DFT-PBEsol predicts that Ni2 O4 Zn1 (Fd-3m) has a volume of 9.7 A^3/atom.
DFT-PBEsol predicts that Mg1 Pb1 Se2 (P3m1) has a ΔE_f of -0.71 eV atom⁻¹.
PBE+D3(BJ) predicts that ε-indium monoselenide (P-6m2) (-1.5% (0001) biaxial strain) has a theoretical VBM–CBM gap of 0.59 eV. Experiment gives unstrained InSe (P-6m2) a band gap of 1.31 eV (4 K, near-band-edge photoluminescence peak).
GFN1-xTB (tight binding) predicts that 21R-silicon carbide (-0.8% (0001) biaxial strain) has a harmonic average of the effective mass of holes over crystal directions of 1.062 mₑ. In experiments on unstrained SiC (alpha, wurtzite, P63mc), the hole mass is 1 m_e (300 K).
SevenNet-l3i5 (machine-learned potential) predicts that Co3 Cu3 Sn2 (R-3m) has an elastic tensor component C11 of 240.3 GPa, an elastic tensor component C12 of 156.6 GPa, an elastic tensor component C13 of 115.2 GPa, an elastic tensor component C33 of 273.9 GPa and an elastic tensor component C44 of 14.80 GPa.
DFT-PBEsol gives C1 O1 Zr2 (R-3m) a volume of 12.3 A^3/atom.
DFT-r2SCAN predicts that Ca1 La1 Mg4 (F-43m) has an average DOS within approximately ±0.2 eV of the Fermi level of 0.588 states/eV per atom.
DFT-PBEsol predicts that C5 Si4 Sn1 (Imm2) (+0.5% (001) biaxial strain) (remark: without LO-TO splitting) has a highest-frequency Γ mode without LO–TO splitting of 855 cm^-1.
DFT-PBE gives a free-standing 2D crystal of S4 V1 W1 (in the WMoS4 lattice) an average nearest-neighbour interatomic distance of 2.372 angstrom, a geometric thickness (center to center of the outermost atoms) of 3.053 angstrom and an average distance from the V site to its 6 nearest neighbors of 2.366 angstrom.
DFT-PBE predicts that Cu1 Gd1 La1 O4 (I4mm) has a net spin moment of 0.99 μB/atom.
DFT-PBEsol gives Co2 I1 P1 (P-6m2) (under 10 GPa) an average DOS within approximately ±0.2 eV of the Fermi level of 0.711 states/eV per atom and an average Fermi velocity of 3.244 10⁵ m/s.
DFT-HSE06 gives SnGeTe2 (Fd-3m) a theoretical VBM–CBM gap of 0.34 eV.
AM05 predicts that Hf1 O4 Sn1 (Cm) (remark: doubtful: it includes the strain energy of another functional's geometry) has a ΔE_f of -2.46 eV atom⁻¹.
MACE-MPA-0 (machine-learned potential) gives corundum-type titanium sesquioxide (+1% uniaxial deformation along [0001]) an elastic strain energy of 0.449 meV per atom and a σ_uniaxial (tensile > 0) of 1.381 GPa.
DFT (LDA) gives Hf2 S8 Ti1 Zr1 (P-42m) (under 5 GPa) (remark: doubtful) a harmonic average of the effective mass of holes over crystal directions of 0.727 mₑ.
SevenNet-0 (machine-learned potential) predicts that ZnAl2S4 (Fd-3m) has a K_0 of 84 GPa.